Benchmark for HoAuGe (P63mc)

Volume: lab: 20.22 Å³/atom (diffraction) | calculated: DFT (PBE) 20.95 Å³/atom; DFT (r2SCAN) 20.5 Å³/atom